First-principles data

Zn$_{4}$TeSe$_{2}$S in I$\bar{4}$2m, #121 / r2SCAN meta-GGA / pressure derivative of the highest mode frequency 8.7 cm-1/GPa / mode Grüneisen parameter γ(ω$_{max}$) 1.89 / lowest mode Grüneisen parameter γ$_{i}$, excluding modes below 50 cm-1 -0.9 / bulk modulus (K) 64 GPa
Mg$_{6}$SnO$_{8}$ (magnesium tin oxide) in Fm$\bar{3}$m, #225 / r2SCAN meta-GGA / pressure derivative of the highest mode frequency 2.5 cm-1/GPa / mode Grüneisen parameter γ(ω$_{max}$) 0.55 / lowest mode Grüneisen parameter γ$_{i}$, excluding modes below 50 cm-1 0.46 / bulk modulus (K) 139 GPa
BiCu$_{6}$O$_{8}$ (bismuth copper oxide) in Fm$\bar{3}$m, #225 / r2SCAN meta-GGA / pressure derivative of the highest mode frequency 6.5 cm-1/GPa / mode Grüneisen parameter γ(ω$_{max}$) 1.72 / lowest mode Grüneisen parameter γ$_{i}$, excluding modes below 50 cm-1 -1.0 / bulk modulus (K) 139 GPa
AgHg2GaSe4 in I-42m / r2SCAN+rVV10 / pressure derivative of the highest mode frequency 7.0 cm-1/GPa / mode Grüneisen parameter γ(ω$_{max}$) 1.66 / lowest mode Grüneisen parameter γ$_{i}$, excluding modes below 50 cm-1 -0.5 / bulk modulus (K) 57 GPa
Sr$_{3}$SiO in Imma, #74 / r2SCAN+rVV10 / pressure derivative of the highest mode frequency 11.1 cm-1/GPa / mode Grüneisen parameter γ(ω$_{max}$) 1.62 / lowest mode Grüneisen parameter γ$_{i}$, excluding modes below 50 cm-1 0.2 / bulk modulus (K) 53 GPa
wurtzite-derived ZnSiN$_{2}$ / r2SCAN meta-GGA / pressure derivative of the highest mode frequency 4.4 cm-1/GPa / mode Grüneisen parameter γ(ω$_{max}$) 0.99 / lowest mode Grüneisen parameter γ$_{i}$, excluding modes below 50 cm-1 0.3 / bulk modulus (K) 214 GPa
Sb$_{2}$Te$_{3}$ in C2/m, #12 / r2SCAN+rVV10 / pressure derivative of the highest mode frequency -2.5 cm-1/GPa / mode Grüneisen parameter γ(ω$_{max}$) -0.27 / lowest mode Grüneisen parameter γ$_{i}$, excluding modes below 50 cm-1 -0.5 / bulk modulus (K) 19 GPa [expt.: Sb2Te3 (alpha, rhombohedral, R-3m): bulk modulus = 36.1 GPa (powder, equation of state from earlier experiments)]
ZnSeO$_{3}$ in Pnma, #62 / r2SCAN meta-GGA / pressure derivative of the highest mode frequency 2.0 cm-1/GPa / mode Grüneisen parameter γ(ω$_{max}$) 0.24 / lowest mode Grüneisen parameter γ$_{i}$, excluding modes below 50 cm-1 0.1 / bulk modulus (K) 94 GPa